First-principles data

- Ta7Ru6B8 (space group P6/m, No. 175): r2SCAN+rVV10 volume 11.5 Å³/atom
- Sr9Sn3N2 (space group P-3m1, No. 164): r2SCAN volume 31.3 Å³/atom
- Bi12In3TiO28 (space group P1, No. 1), (101) surface: r2SCAN (remark: may be polar) surface energy 0.66 J/m2
- ZrFeCo (space group Imma, No. 74), neutral vacant Zr site: r2SCAN change of the net moment by a vacancy 2.2 μB
- BaGeTeO6 (space group P-6c2, No. 188), (11-22) surface: r2SCAN surface energy 1.02 J/m2
- WSe2 (space group P6_3/mmc, No. 194), interstitial Fe atom: r2SCAN+rVV10, against HSE06's band edges (remark: relaxed again to a volume 9% larger than its try's) defect's donor level, below the conduction-band bottom 0.50 eV, defect's acceptor level, above the valence-band top 1.37 eV, defect's deepest level, from the nearer band edge 0.50 eV
- BaAg3Si (space group P4/nmm, No. 129): r2SCAN volume 23.2 Å³/atom
- Hf15Ti16CoAl16 (space group P-3m1, No. 164): r2SCAN volume 17.9 Å³/atom
- Li2NiOF2 (space group I4/mmm, No. 139): r2SCAN+rVV10 formation energy -2.46 eV/atom
- Ni3InN (space group Pm-3m, No. 221), neutral vacant N site, nitrogen-rich environment: r2SCAN formation energy 0.54 eV
- BaMg6Ag4 (space group P-6m2, No. 187): r2SCAN bulk modulus 47 GPa
- Mg3(AsO4)2 (space group Cmce, No. 64), (111) surface: r2SCAN+U surface energy 1.22 J/m2
- Ba6Y2Ga4O15 (space group P2/c, No. 13): HSE06 volume 16.2 Å³/atom
- Ga16Ge7SiS8 (space group I-4): r2SCANh magnetic moment 0.00 μB/atom
- Zn2SeS (space group P-4m2, No. 115): r2SCAN density 4.76 g/cm³, energy above competing phases 10 meV/atom, cohesive energy 3.01 eV/atom
- NaV2O4 (space group Pmmn, No. 59), (010) surface, on: cation: r2SCAN+U adsorption energy of NH3 on a metal or metalloid ion -0.82 eV
- GdNi (space group Cmcm, No. 63): r2SCAN formation energy -0.32 eV/atom [observed: formation enthalpy = -60.6 kJ/mol (powder, direct synthesis calorimetry)]
- sulvanite-type Cu3VTe4: an optimally tuned hybrid (PBE-based) tuned share of exact exchange at short range 13.6 %, spread of the Wannier function that it's tuned on 3.31 Å²
- NaGeSbTe3 (space group P3m1), pair: Ge Sb: PET-MAD, in a cluster expansion on structures that the potential relaxed and DFT didn't disordering temperature by a learned potential's cluster expansion 290 K, temperature of full disorder by a learned potential's cluster expansion 300 K, share of antisites at 1000 K by a learned potential's cluster expansion 50 %, ordering energy by a learned potential's cluster expansion 7 meV per atom
- La2NH (space group R-3m, No. 166): r2SCAN volume 18.5 Å³/atom
- AgZn2InS4 (space group I-42m, No. 121), (110) surface: r2SCAN surface energy 0.49 J/m2
- AgCuZnGeTe4 (space group I-4, No. 82), (102) surface: r2SCAN+rVV10 surface energy 0.45 J/m2
- HgRe2O8 (space group P-3m1): rev-vdW-DF2 formation energy -1.43 eV/atom
- BaAg2GeS4 (space group I222, No. 23), spin-unpolarized: r2SCAN+rVV10 calculated band gap 0.99 eV [observed: BaAg2GeS4 (tetragonal, I-42m): band gap = 2.02 eV]